With MACE-MPA-0 (machine-learned potential), we obtain for Rh$_{3}$CuTi$_{4}$ in P4/mmm, no. 123 (remark: without LO-TO splitting) a highest phonon wavenumber at q = 0 (without LO–TO splitting) of 268 cm-1. Calculations on AgTlSe2 in R-3m (-1.2% biaxial strain in the (11-20) plane) with r²SCAN yield a frequency of the lowest Γ-point optical mode (negative values denote imaginary frequencies) of 42.19 cm-1. With LDA, we obtain for Ta$_{3}$Ru in Pm-3n, no. 223 a density of states within about 0.2 eV of the Fermi energy of 0.632 states/eV per atom. With LDA, we obtain for Pt$_{2}$MgGa in P4/mmm, no. 123 a V/N of 14.6 A^3/atom. Calculations on MoPt2-type WPt$_{2}$ (at 8 GPa) with HSE06 (remark: without LO-TO splitting) yield a highest phonon wavenumber at q = 0 (without LO–TO splitting) of 203 cm-1. Calculations on LaInOSe2 in Aem2 with r²SCAN yield a V/N of 23.2 A^3/atom. Calculations on Cd$_{2}$HgZnTe$_{4}$ in Pmm2, no. 25 with GGA-PBEsol yield an E$_{form}$ of -0.32 eV per atom. With r2SCAN+SOC, we obtain for HfZrV10 in C2/m (+1.6% biaxial strain in the (001) plane, other dimensions held) a density of states within about 0.4 eV of the Fermi energy of 1.594 states/eV per atom. With LDA, we obtain for PbLaO$_{2}$F in P2$_{1}$/m, no. 11 (remark: doubtful) a m$_{e}$* of 0.89 m_e. With GGA-PBEsol, we obtain for Nb$_{3}$Ta$_{2}$Mo$_{2}$ in R-3m, no. 166 (on the lattice of Nb3W2Mo2) a basal-plane ρ$_{e}$-ph at 300 K of 10.88 μΩ cm, a phonon-limited resistivity along the c axis at 300 K of 11.96 μΩ cm, a λ$_{ep}$ of 0.557 and an electron mean free path at 300 K of 6.556 nm. With HSEsol, we obtain for RbCrF6 in R-3 (-3.6% biaxial strain in the (0001) plane, other dimensions held) a net magnetic moment μ of 0.12 μ_B/atom. Calculations on ScAl$_{4}$N$_{5}$ in I-4m2, no. 119 with LDA yield a m$_{e}$* of 0.48 m_e. Experiment gives ZnCN2 (I-42d) a band gap of 4.32 eV (indirect gap). Calculations on ZnCN$_{2}$ in C2/m, no. 12 with HSE06 yield a calculated bandgap of 3.33 eV. With r²SCAN, we obtain for Ti2Se in P4/nmm (on the lattice of Zr2Se) a calculated bandgap of 0.00 eV. Calculations on La2YFe3Si6 in C2/m with PET-OMAD-S (machine-learned potential) yield a frequency of the lowest Γ-point optical mode (negative values denote imaginary frequencies) of -57.20 cm-1. Measurements on Ga2S3 (Cc) find a band gap of 3.2 eV. Calculations on monoclinic Ga2S3 in Cc with HSE12 yield a calculated bandgap of 3.34 eV. When RuGa2 (orthorhombic TiSi2 type, Fddd) is measured, a = 8.19, c = 8.712 Å (ceramic, powder XRD, on the paper's own axes). Calculations on RuGa$_{2}$ in Fddd, no. 70 (at 3 GPa) with r²SCAN yield a unit cell dimension a of 4.700 Å, a unit-cell parameter b of 8.128 Å, a cell parameter along the c axis of 8.652 Å, a density ρ of 9.668 g/cm³ and a nearest-neighbor distance averaged over all atoms of 2.548 Å. When unstrained HgSe (F-43m) is measured, the volume is 27.98 Å³/atom (diffraction). With PBEsol+D3(BJ), we obtain for zinc-blende HgSe (-1.5% uniaxial strain along [111]) a V/N of 28.0 A^3/atom. With HSE06, we obtain for CaAuZn2Si in I4mm a density of states within about 0.2 eV of the Fermi energy of 0.267 states/eV per atom, a Voigt–Reuss–Hill shear modulus of 35.09 GPa, a VRH Young's modulus of 91.34 GPa, an elastic constant C$_{11}$ of 139.5 GPa, an elastic constant C$_{12}$ of 22.04 GPa and an elastic constant C$_{13}$ of 60.56 GPa. With DSH, we obtain for GeSiS$_{4}$ in I-4, no. 82 a calculated lowest direct bandgap of 4.542 eV. Calculations on Zn$_{2}$Ge$_{2}$P$_{2}$SbAs in P1, no. 1 (+2.4% biaxial strain in the (001) plane) with r²SCAN yield a ΔE vs. the undeformed cell of 8.761 meV/atom and a half-trace of the in-plane stress tensor (compression negative) of 2.512 GPa. With mBEEF, we obtain for Zn$_{2}$Sb in P6$_{3}$/mmc, no. 194 (on the lattice of Au2Sb) a calculated bandgap of 0.00 eV. With SCAN+rVV10, we obtain for Hf$_{2}$SSe$_{2}$Te in P3m1, no. 156 (on the lattice of Ge2SSe2Te) a density of states within about 0.2 eV of the Fermi energy of 0.240 states/eV per atom. With r²SCAN, we obtain for MgHfIrAl in F-43m an optical absorption threshold at 10 per micron of 2.000 eV, an optical reflectance for 589 nm light of 51.41 %, a refractive index at 589 nm of 5.841, a 589 nm extinction coefficient of 1.132, a refractive index at 193 nm of 1.743 and a 193 nm extinction coefficient of 2.392.